Simulation summary

r2SCAN meta-GGA run on Th4CuAl7 (P-6m2), hydrogen interstitial defect finished: binding energy (BE) of one additional H atom = 0.87 eV, V(host + one H atom) − V(host) = 0.6 Å³, change in the cell's net magnetic moment due to a single hydrogen interstitial = 0.00 Bohr magnetons
HSE06 hybrid DFT run on CsYHgSe3 (Cmcm) finished: theoretical lowest direct bandgap = 2.36 eV; vs measured: band gap = 2.54 eV (single crystal, (001) face, single-crystal optical absorption)
r²SCAN+D4 run on chalcopyrite CuAlTe2 finished: net spin moment = 0.00 Bohr magnetons per atom
r²SCAN+rVV10 run on PIBr4 (R-3m) finished: net spin moment = 0.00 Bohr magnetons per atom
HSE06 hybrid DFT run on (2/3 CN + 1/3 SiH3)/3C-SiC(111) (C face, ε = +2.5%) finished: surface ionization potential = 9.03 eV, electron affinity = 6.96 eV
r²SCAN+rVV10 run on orthorhombic WP2 finished: V/N = 14.7 Å^3/atom; vs measured: volume = 14.64 Å³/atom (diffraction)
HSE06 hybrid DFT run on KHS (I4/m) finished: theoretical lowest direct bandgap = 4.55 eV
r²SCAN+rVV10 run on Ac2TeS2 (P-3m1) finished: theoretical band gap = 2.60 eV
PBEsol interface lineup with HSE06 bulk band edges including spin-orbit coupling run on Zr3Si5 on silicon doped at 2.5 × 10²⁰ cm⁻³ with aluminum occupying 1/3 of the sites in plane 1 finished: electron barrier height = 0.379 eV
HSE06+D3 run on Cs2O (P-3m1) finished: V/N = 31.1 Å^3/atom; vs measured: Cs2O (R-3m): volume = 33.10 Å³/atom (diffraction)
r2SCAN meta-GGA run on CoTiS2 (P-3m1), (0001) surface finished: E_vac − EF = 5.81 eV
r2SCAN meta-GGA run on LaThB2C2 (P21/m) finished: net spin moment = 0.00 Bohr magnetons per atom
r2SCAN meta-GGA run on ThPb (Fm-3m) finished: V/N = 34.0 Å^3/atom; vs measured: ThPb (I41/amd): volume = 29.15 Å³/atom (diffraction)
HSE06 hybrid DFT run on AgAlSeS (I212121) finished: theoretical lowest direct bandgap = 2.78 eV
HSE06 hybrid DFT run on AlHF2 (Cc) finished: theoretical lowest direct bandgap = 6.99 eV
r²SCAN+rVV10 run on NaPb3(1 1 1) slab (Pm-3m) finished: E_vac − EF = 3.56 eV